DFT results

BiMn2VO7 in Cm, +2% biaxial strain in the (001) plane / WC (remark: doubtful) / harmonic mean of the directional hole effective masses 1.404 mₑ
NiBr2, sheet, on the lattice of NiCl2 / TPSS / E_vac − E_CBM 4.92 eV
SnGeSi2O8 in Pm, no. 6, (100) plane strained biaxially by -2.25% / DFT (r2SCAN) / computed direct gap E_g,dir 3.497 eV
AlIn3Sb4 in Cm, no. 8 / SCAN (remark: doubtful: the gap is so narrow that the bands may be crossed or inverted) / computed bandgap 0.08 eV
LaYNb2O8 in C2, no. 5, +1.12% [001]/[010] shear strain / DFT (PBE) / computed direct gap E_g,dir 3.808 eV
WZ InP / MACE-MPA-0 (machine-learned potential) / B_0 65 GPa [lab value: InP (F-43m): bulk modulus = 72.7 GPa]
MnCl2, sheet / PBEsol+U / total magnetic moment per atom 1.67 Bohr magnetons per atom
CoNiSi4 in P4/mmm, no. 123, (001) plane strained biaxially by +0.5% / DFT (PBE) / computed bandgap 0.00 eV
Ni in Im-3m / DFT (r2SCAN) (remark: doubtful: it includes the strain energy of another functional's geometry) / structural energy difference ΔE relative to the fcc phase 110.4 meV per atom
BaMg2P2 in P-3m1, -1.2% biaxial strain in the (10-10) plane / GW (G0W0@LDA) / computed bandgap 1.88 eV
V4NbN5 in R-3m, no. 166 / DFT (PBEsol) / formation enthalpy -1.18 eV atom⁻¹
Al4NPAs2 in Pmm2 / PBE+D3(BJ) / mass per unit volume 3.153 g/cm^3 / mean nearest-neighbour distance 2.123 Å / a 3.717 Å / lattice constant b 6.213 Å / cell length c 6.904 Å / d_avg (Al site to first-shell neighbours) 2.136 Å
Hg in P6/mmm / DFT (r2SCAN) (remark: doubtful) / DOS near E_F (about ±0.2 eV) 0.150 states/eV per atom
Ga2PSb in R3m, no. 160 / DFT (PBEsol) / formation enthalpy -0.18 eV atom⁻¹
SrCaRu2O6 in I-42m, no. 121 / hybrid DFT (HSE06) / maximum atom-resolved spin moment 1.447 Bohr magnetons
In3AlO6 in R3, no. 146 / DFT (LDA) (remark: doubtful: it includes the strain energy of another functional's geometry) / formation enthalpy -2.20 eV atom⁻¹
SnWO5 in Cc, no. 9, uniaxially strained by -1% along [010] / AM05 / computed direct gap E_g,dir 1.547 eV
K3TaO8 in I-42m, no. 121, (001) plane strained biaxially by -0.75% / PET-OMAD-S (machine-learned potential) / volume per atom 14.9 Å^3/atom
CaTiFe4 in F-43m / DFT (PBEsol) (remark: doubtful) / volume per atom 13.7 Å^3/atom
MgO in Fm-3m, +3% uniaxial strain along [111] / PET-MAD-S 1.6 (machine-learned potential) / volume per atom 9.5 Å^3/atom [lab value: unstrained MgO (Fm-3m): volume = 9.34 Å³/atom (300 K, diffraction)]
MoPtMn2 in F-43m / WC (remark: doubtful: it includes the strain energy of another functional's geometry) / formation enthalpy 0.10 eV atom⁻¹
Fe3CoPt3Ni5 in Pmm2, no. 25 / RPBE / total magnetic moment per atom 1.28 Bohr magnetons per atom
ZnGeCl6 in R-3, no. 148 / MACE-MPA-0 (machine-learned potential) / elastic modulus C44 10.30 GPa / Poisson's ratio (Voigt–Reuss–Hill average) 0.280 / longitudinal sound velocity v_l (polycrystalline) 3.275 km/s / speed of sound (shear waves, polycrystal) 1.810 km/s / Debye temperature from elastic wave velocities 209.8 K
RhTe2 in Pnnm, no. 58, uniaxially strained by +0.5% along [010] / DFT (PBEsol) / volume per atom 23.5 Å^3/atom [lab value: unstrained RhTe2 (Pa-3): volume = 22.27 Å³/atom (diffraction)]